DFT results

At the GFN1-xTB (tight binding) level, rock-salt InN shows a volume of 14.4 Å³/atom. Experiment gives InN (P63mc) a volume of 15.39 Å³/atom (diffraction). According to SevenNet-l3i5 (machine-learned potential), orthorhombic NiSi (Pnma, no. 62) (biaxial ε_∥ = -1%, (001) plane) has a volume of 12.1 Å³/atom. Measurements on unstrained NiSi (Pnma) find a volume of 12.10 Å³/atom (diffraction). At the DFT-PBEsol level, O6 Sr2 Ti1 Zr1 (I4/m, no. 87) shows a volume of 12.7 Å³/atom. At the DFT-r2SCAN level, Mo1 N4 Zn3 (P21, no. 4) shows a volume of 12.5 Å³/atom. Measurements on Mo1 N4 Zn3 (Pmn21) find a volume of 12.33 Å³/atom (295 K, diffraction).